[DFT (PBEsol)] AuCuBi2O2Se2 (space group P-4m2): cell volume per atom = 17.7 Å^3/atom
[PET-OMat-S (machine-learned potential)] NaAlSi (space group P4/nmm), -1% biaxial strain in the (001) plane: cell volume per atom = 20.7 Å^3/atom; vs experiment: unstrained NaAlSi (P4/nmm): volume = 21.03 Å³/atom (diffraction)
[r2SCAN meta-GGA] BeHg3Se3Te (space group Amm2): cell volume per atom = 27.6 Å^3/atom
[rVV10] Zr4Ti4CdAg3 (space group I4mm): cell volume per atom = 19.8 Å^3/atom
[r2SCAN meta-GGA] HfAl4C5 (space group R-3m): cell volume per atom = 10.2 Å^3/atom
[GFN1-xTB (tight binding)] In3Al2BP6 (space group P3m1): cell volume per atom = 22.5 Å^3/atom
[PET-OMat-S (machine-learned potential)] CaIn2Sb (space group P4/mmm), pressure: 1.5 GPa: cell volume per atom = 26.6 Å^3/atom
[TM] Mg2ScVO6 (space group R3): cell volume per atom = 10.4 Å^3/atom
[r2SCAN meta-GGA] ZrPdAuPb (space group F-43m): cell volume per atom = 19.8 Å^3/atom
[MACE-MPA-0 (machine-learned potential)] Au2HgSnS2Te2 (space group Fmm2): cell volume per atom = 29.7 Å^3/atom
[r2SCAN meta-GGA] CrPt2Al4 (space group R-3m): cell volume per atom = 15.3 Å^3/atom
[r2SCAN meta-GGA] HgPb3Se2Te2 (space group Cmmm), -1.2% biaxial strain in the (010) plane: cell volume per atom = 30.3 Å^3/atom
[rev-vdW-DF2] PbSnO3 (space group C2/m), +0.75% biaxial strain in the (001) plane: cell volume per atom = 15.8 Å^3/atom; vs experiment: unstrained PbSnO3 (Fd-3m): volume = 15.39 Å³/atom (diffraction)
[rev-vdW-DF2] TeSe (space group P1), under uniaxial strain of +1% in the [100] direction (remark: doubtful: it relaxed to a cell whose proportions differ from the given one's by over 8%): cell volume per atom = 29.1 Å^3/atom
[rev-vdW-DF2] Mg2Ge3ZnO6 (space group Pm): cell volume per atom = 13.4 Å^3/atom
[r2SCAN+D3(BJ)] C7H8O2Te (space group P-1), pressure: 4 GPa: cell volume per atom = 8.8 Å^3/atom